r2SCAN meta-GGA gives neutral Ag_Zn in Ag2Cl4Zn in I-4, No. 82 (35-atom cell) a computed largest energy gap near the Fermi level of 2.520 eV and a computed energy separation between the highest filled and lowest empty states of 0.076 eV.
When BaZnOS (orthorhombic) is measured, the band gap is 3.9 eV. DD-r2SCANH gives BaZnOS (barium zinc oxysulfide) in Pca21, No. 29 a computed largest energy gap near the Fermi level of 3.898 eV and a computed energy separation between the highest filled and lowest empty states of 3.898 eV.
r2SCAN meta-GGA predicts that Ge_Ga (site 1 of 2) in BaGa4O7 in Pmn21, No. 31 (12.5% Ge) has a computed largest energy gap near the Fermi level of 2.975 eV and a computed energy separation between the highest filled and lowest empty states of 0.000 eV.
DFT (PBEsol) gives Nb substituting for Si in Ag2ZnSiO4 in Pc (1 in 4) a computed largest energy gap near the Fermi level of 0.401 eV and a computed energy separation between the highest filled and lowest empty states of 0.000 eV.
In the lab, undoped Cu2CdGeSe4 (tetragonal stannite, I-42m) shows a band gap of 1.2 eV (single crystal, 300 K, optical absorption). HSE06 hybrid DFT gives Ga_Ge in tetragonal copper cadmium germanium selenide (1 in 4) (remark: doubtful) a computed largest energy gap near the Fermi level of 0.897 eV.
DFT (PBEsol) gives In_Cd in ordered Cd0.25Zn0.75Se0.75Te0.25 in R3m, No. 160 (1 in 4) a computed largest energy gap near the Fermi level of 0.577 eV and a computed energy separation between the highest filled and lowest empty states of 0.000 eV.
DFT-LDA predicts that Te_S (site 2 of 4) in Hg3S7Zn4 in I-4m2, No. 119 (1 in 14) has a computed largest energy gap near the Fermi level of 0.260 eV and a computed energy separation between the highest filled and lowest empty states of 0.260 eV.
In the lab, undoped In2O3 (bixbyite, Ia-3) shows a band gap of 2.9 eV (direct). evGW0@r2SCAN predicts that Rh_In (site 1 of 2) in cubic indium oxide (1 in 16) has a computed largest energy gap near the Fermi level of 1.270 eV and a computed energy separation between the highest filled and lowest empty states of 0.963 eV.
DFT (PBEsol) gives Al5B2P2As5 in R3m a computed largest energy gap near the Fermi level of 0.296 eV and a computed energy separation between the highest filled and lowest empty states of 0.296 eV.
In the lab, ZnSnO3 (R-3) shows an optical gap of 3.7 eV (at an unstated temperature, by optical absorption). HSE06 hybrid DFT predicts that ZnSnO3 (zinc metastannate) in R32, No. 155 has a computed largest energy gap near the Fermi level of 3.041 eV and a computed energy separation between the highest filled and lowest empty states of 3.041 eV.
SCAN0 gives substitutional Rb on the K site (site 1 of 2) in rhombohedral K2BaSnI6 in R3 (1 in every 6 substituted) a computed largest energy gap near the Fermi level of 4.472 eV and a computed energy separation between the highest filled and lowest empty states of 4.472 eV.
PBEsol+D3 gives Ga3AlSe3S in P63mc a computed largest energy gap near the Fermi level of 1.148 eV and a computed energy separation between the highest filled and lowest empty states of 1.148 eV.
Experimentally, undoped CuInS2 (chalcopyrite, I-42d) has a band gap of 1.5 eV (298 K). HSE06 hybrid DFT predicts that Bi_In in chalcopyrite copper indium sulfide in I-42d, No. 122 (1 in 8) has a computed largest energy gap near the Fermi level of 1.208 eV and a computed energy separation between the highest filled and lowest empty states of 1.208 eV.
HISS gives Pb3S4Sn in R-3m, No. 166 a computed largest energy gap near the Fermi level of 0.690 eV and a computed energy separation between the highest filled and lowest empty states of 0.690 eV.
evGW@r2SCAN gives neutral Cd_Mg (site 1 of 3) in ordered Mg0.75Cd0.125Zn0.125S in P4/mmm, No. 123 (32-atom cell) a computed largest energy gap near the Fermi level of 1.445 eV and a computed energy separation between the highest filled and lowest empty states of 1.445 eV.
HSE12 predicts that Se substituting for O (next to 2 Ta) in Ca2Ta2O7 in Fd-3m (1 in 28) has a computed largest energy gap near the Fermi level of 3.429 eV and a computed energy separation between the highest filled and lowest empty states of 3.429 eV.
r2SCAN meta-GGA gives In3Ga9Al12GeAs23 in Cm (remark: doubtful) a computed largest energy gap near the Fermi level of 0.864 eV.
GW (G0W0@PBE) gives InAl5P2As4 in P3m1 a computed largest energy gap near the Fermi level of 1.073 eV and a computed energy separation between the highest filled and lowest empty states of 1.073 eV.
DFT (PBEsol) predicts that a neutral H interstitial in Ba2Mn2As2O in C2/m (28-atom cell) has a computed largest energy gap near the Fermi level of 0.508 eV and a computed energy separation between the highest filled and lowest empty states of 0.508 eV.
HISS predicts that AuBi2Cs3Rb2 in R-3m, No. 166 has a computed largest energy gap near the Fermi level of 1.174 eV and a computed energy separation between the highest filled and lowest empty states of 1.174 eV.
DSH predicts that Zn substituting for Bi in BiGaO3 in Pcca (1 in 8) has a computed largest energy gap near the Fermi level of 2.731 eV, a computed energy separation between the highest filled and lowest empty states of 0.914 eV, a total magnetic moment per cell of 1 μ_B and a maximum local spin moment of 0.249 μ_B.
Experimentally, undoped CdSe (P63mc) has a band gap of 1.74 eV (300 K). HSE06 hybrid DFT gives Hf substituting for Cd in CdSe in Fm-3m (12.5% Hf) a computed largest energy gap near the Fermi level of 0.444 eV and a computed energy separation between the highest filled and lowest empty states of 0.000 eV.
PBE0 gives S_Se (4-fold site) in Ag2Se3Si in P21/c, No. 14 (1 in 12) a computed largest energy gap near the Fermi level of 2.457 eV and a computed energy separation between the highest filled and lowest empty states of 2.457 eV.
Measurements on CCuNS (β, R3m) find an optical gap of 3.6 eV (p-type, absorption edge at 345 nm, diffuse reflectance). PBEsol0 gives Sn_Cu in 3R beta-CCuNS (1 in 8) a computed largest energy gap near the Fermi level of 2.186 eV, a computed energy separation between the highest filled and lowest empty states of 0.000 eV and a total magnetic moment per cell of 1 μ_B.
r2SCAN meta-GGA predicts that Cd4Zn4S3Se5 in P3m1 has a computed largest energy gap near the Fermi level of 1.272 eV and a computed energy separation between the highest filled and lowest empty states of 1.272 eV.
DSH gives neutral V_Ga (site 2 of 2) in GaIn2N3 in R3, No. 146 (24-atom cell) a computed largest energy gap near the Fermi level of 0.656 eV, a computed energy separation between the highest filled and lowest empty states of 0.656 eV, a total magnetic moment per cell of 3 μ_B and a maximum local spin moment of 0.767 μ_B.
Experimentally, CsGaS3 (P21/c) has a band gap of 2.78 eV (powder, optical absorption edge). GW (G0W0@r2SCAN) gives CsGaS3 in P21/c, No. 14 a computed largest energy gap near the Fermi level of 4.706 eV and a computed energy separation between the highest filled and lowest empty states of 4.706 eV.
r2SCAN+D3(BJ)-ATM gives Cd5SSe4 in I-4 a computed largest energy gap near the Fermi level of 1.126 eV and a computed energy separation between the highest filled and lowest empty states of 1.126 eV.
Experiment gives AgBiP2S6 (P-1) a band gap of 1.7 eV (powder, 295 K, diffuse reflectance). HISS gives AgBiP2S6 in P-1, No. 2 a computed largest energy gap near the Fermi level of 2.439 eV and a computed energy separation between the highest filled and lowest empty states of 2.439 eV.
GW (G0W0@r2SCAN) gives Sr4Zn3F14 in P-62m a computed largest energy gap near the Fermi level of 9.240 eV and a computed energy separation between the highest filled and lowest empty states of 9.240 eV.
HISS gives neutral V_Zr in a sheet of ordered Hf0.5Zr0.5S0.5Se1.5 (48-atom cell) a computed largest energy gap near the Fermi level of 1.911 eV and a computed energy separation between the highest filled and lowest empty states of 1.911 eV.
r2SCAN meta-GGA gives a neutral Sn vacancy in Na2MnSnSe4 in I-4 (32-atom cell) a computed largest energy gap near the Fermi level of 0.960 eV and a computed energy separation between the highest filled and lowest empty states of 0.212 eV.